rhombohedral antimony tritelluride; r²SCAN+rVV10; lattice constant a 4.284 Å; lattice constant c 31.000 Å; vs expt.: a = 4.267, c = 30.451 Å (Bi2Te3-type rhombohedral, 300 K, hexagonal setting, neutron powder diffraction)
δ-AuSn [P63/mmc]; vdW-DF-cx; lattice constant a 4.337 Å; lattice constant c 5.589 Å; vs expt.: a = 4.323, c = 5.523 Å (NiAs (B8) type, powder, X-ray diffraction)
chalcopyrite AIS [I-42d]; B3LYP; lattice constant a 6.029 Å; lattice constant c 11.501 Å; vs expt.: a = 5.828, c = 11.19 Å (chalcopyrite, 298 K, low-temperature form)
CaCu5-type lanthanum pentanickel; rev-vdW-DF2; lattice constant a 4.966 Å; lattice constant c 3.956 Å; vs expt.: a = 5.015, c = 3.97 Å